Benchmark for C6H4Cl2N2O (C2/c)

Volume: calculated: r2SCAN+rVV10 11.44 Å³/atom | lab: 12.30 Å³/atom (298 K, diffraction)